Formula, Space group, Method, Average volume per atom [Å3/atom], experimental value
cubic lead hafnate, "Pm-3m, No. 221", GGA-PBE, 14.4, PbHfO3 (Pbam): volume = 14.12 Å³/atom (diffraction)